Co12Mo3Ta (R-3m) by SevenNet-0 (machine-learned potential) -> formation enthalpy -0.12 eV per atom
orthorhombic lanthanum tantalate by r2SCAN -> formation enthalpy -3.56 eV per atom
ordered Zr0.125Ti0.875Si (Amm2) by PBE (remark: doubtful: it includes the strain energy of another functional's geometry) -> formation enthalpy -0.52 eV per atom
Ag2AuSn (F-43m) by MACE-MPA-0 (machine-learned potential) -> formation enthalpy -0.04 eV per atom
C2FeN2O2 (C2/m) by r2SCAN+rVV10 (remark: doubtful: it includes the strain energy of another functional's geometry) -> formation enthalpy -0.50 eV per atom
AgLiS2 (Pnnm) by PBEsol -> formation enthalpy -0.43 eV per atom
B2Li4MnO6 (Pnnm) by PBE+U -> formation enthalpy -2.54 eV per atom
C3Hf2Ti (P-3m1) by PBE -> formation enthalpy -0.92 eV per atom
MgHg4S4Se (R3m) by PBEsol -> formation enthalpy -0.41 eV per atom
As5Ga4In2Sb (P3m1) by PET-OMat-S (machine-learned potential) -> formation enthalpy -0.22 eV per atom
K2Au2I3Br3 (Fmm2) by SevenNet-0 (machine-learned potential) -> formation enthalpy -0.86 eV per atom
CdMgS3Zn (P3m1) by PET-OMAD-S (machine-learned potential) -> formation enthalpy -0.94 eV per atom
CaCo5Ni5Ta (Cmm2) by LDA -> formation enthalpy 0.05 eV per atom
S2SeZn3 (P31m) by LDA (remark: doubtful: it includes the strain energy of another functional's geometry) -> formation enthalpy -0.84 eV per atom
Na2NiO2 (Cmc21) by vdW-DF-cx -> formation enthalpy -1.30 eV per atom
Hg5La (P6/mmm) by PBEsol -> formation enthalpy -0.23 eV per atom
SnSi7C8 (P3m1) by SevenNet-0 (machine-learned potential) -> formation enthalpy -0.07 eV per atom
B4Fe2Ta (Immm) by PBE (remark: doubtful: it includes the strain energy of another functional's geometry) -> formation enthalpy -0.50 eV per atom
C2SiZr (P3m1), P3m1 ordering, 12% unlike pairs by PET-OMat-S+D3(BJ) (machine-learned potential) -> formation enthalpy -0.09 eV per atom
B3GaN2P2 (Amm2) by PET-MAD-S 1.6 (machine-learned potential) -> formation enthalpy -0.11 eV per atom
FePt (P-6m2) by SevenNet-0 (machine-learned potential) -> formation enthalpy -0.10 eV per atom; vs experiment: FePt (P4/mmm): formation enthalpy -45.9 kJ/mol (give or take 0.02)
AlBPSb (R3m) by rev-vdW-DF2 -> formation enthalpy 0.03 eV per atom
Hf2Ni2Si3Ta (Cm) by SevenNet-0 (machine-learned potential) -> formation enthalpy -0.83 eV per atom
NbW (Cmmm) by PBEsol (remark: doubtful: it includes the strain energy of another functional's geometry) -> formation enthalpy -0.05 eV per atom